Simulation summary

* ordered In$_{0.5}$Ga$_{0.125}$Al$_{0.375}$N (Cm, #8): DFT (LDA) average electron effective mass 0.13 mₑ
* NaBiTe2 (R3m): DFT-PBEsol average electron effective mass 0.36 mₑ
* TiS$_3$ (P2$_1$/m, #11), -0.75% biaxial strain in the (001) plane: GFN1-xTB (tight binding) average electron effective mass 0.49 mₑ
* CaSnO$_2$ (P4mm, #99): DFT (LDA) average electron effective mass 0.44 mₑ
* antifluorite Mg$_2$Ge, at 1 GPa: GLLB-SC average electron effective mass 0.24 mₑ [expt.: Mg2Ge (Fm-3m) at ambient pressure: electron mass 0.18 m_e (quoted in a review)]
* ordered In$_{0.5}$Al$_{0.5}$N (P3m1, #156), -1.5% uniaxial strain along [0001]: PBE+D3(BJ) average electron effective mass 0.14 mₑ
* GaTe, freestanding sheet, +6% uniaxial strain in its plane, at right angles to a shortest lattice vector, other dimensions held: DFT-PBE average electron effective mass 0.11 mₑ
* MgZn$_2$O$_3$ (Cmc2$_1$, #36): DFT-PBEsol (remark: doubtful: the differences between the cells may be largely numerical noise or rounding) average electron effective mass 0.23 mₑ
* MnSe$_2$O$_6$ (P2$_1$/c, #14), +3% uniaxial strain along [001]: DFT-PBEsol average electron effective mass 1.68 mₑ
* Cu2PbO2 (C2/c), -0.75% biaxial strain in the (010) plane: DFT-r2SCAN average electron effective mass 0.41 mₑ
* Sc2Se2Te, sheet: GLLB-SC average electron effective mass 0.55 mₑ
* TiO$_2$-II (Pbcn, #60), -1% uniaxial strain along [010]: GFN1-xTB (tight binding) (remark: doubtful) average electron effective mass 3.78 mₑ [expt.: unstrained TiO2 (anatase, I41/amd): electron mass 1 m_e (approximate)]
* AgMg$_2$GaS$_4$ (Pmn2$_1$, #31): DFT-r2SCAN average electron effective mass 0.24 mₑ
* Sn2GeSiO8 (Cmm2), -1.2% biaxial strain in the (010) plane: DFT-PBEsol average electron effective mass 0.25 mₑ
* spinel CdAl$_2$O$_4$, +1.6% uniaxial strain along [001]: DFT-PBEsol average electron effective mass 0.30 mₑ
* ordered Ga$_{0.5}$Al$_{0.5}$As (P3m1, #156): r²SCAN+D3(BJ) average electron effective mass 0.08 mₑ